When monoclinic ordered Ge1.5Si1.5N4 in C2 (+1.6% uniaxial strain along [001]) is calculated with DFT (PBEsol) (remark: without LO-TO splitting), the top zone-centre optical mode is 904 cm-1.
We ran DFT (PBE) on L12 LuAl3 (+2% biaxial strain in the (001) plane) (remark: without LO-TO splitting) and found that its top zone-centre optical mode is 271 cm-1.
When trigonal SrHfBr2 in P-3m1 is calculated with PET-MAD-S 1.6 (machine-learned potential) (remark: without LO-TO splitting), the top zone-centre optical mode is 132 cm-1.
When chalcopyrite CuGaSe2 is calculated with MACE-MPA-0 (machine-learned potential) (remark: without LO-TO splitting), the top zone-centre optical mode is 223 cm-1. Experiment gives CuGaSe2 (I-42d) a highest zone-centre phonon of 273 cm⁻¹ (chalcopyrite, single crystal, E mode, Raman).
We ran PET-OMat-S (machine-learned potential) on hexagonal TiMoN2 in P-6 (remark: without LO-TO splitting) and found that its top zone-centre optical mode is 667 cm-1.
When cubic WNi2Cu in Fm-3m is calculated with PET-OMat-S (machine-learned potential) (remark: without LO-TO splitting), the top zone-centre optical mode is 238 cm-1.
We ran DFT (PBEsol) on vacancy-ordered layered perovskite Cs3Bi2Br9 (+1.5% uniaxial strain along [1-100]) (remark: without LO-TO splitting) and found that its top zone-centre optical mode is 187 cm-1. In experiments on unstrained Cs3Bi2Br9 (P-3m1), the highest zone-centre phonon is 191.1 cm⁻¹ (powder, 295 K, Raman scattering).
We ran DFT (LDA) on cubic LaB6 in Pm-3m (remark: without LO-TO splitting) and found that its top zone-centre optical mode is 1292 cm-1. Experimentally, it has a highest zone-centre phonon of 1234 cm⁻¹ (powder, Raman scattering).
When a sheet of TaSe2 (-1% uniaxial strain in its plane, at right angles to a shortest lattice vector) is calculated with DFT (PBE) (remark: without LO-TO splitting), the top zone-centre optical mode is 256 cm-1.
When orthorhombic TiPtSi in Pnma (+2% biaxial strain in the (010) plane) is calculated with r2SCAN+rVV10 (remark: without LO-TO splitting), the top zone-centre optical mode is 437 cm-1.
We ran MACE-MPA-0 (machine-learned potential) on Y3Sc4InN8 in Pm (remark: without LO-TO splitting) and found that its top zone-centre optical mode is 613 cm-1.
When orthorhombic TiGe3O8 in Immm is calculated with DFT (PBEsol) (remark: without LO-TO splitting), the top zone-centre optical mode is 823 cm-1.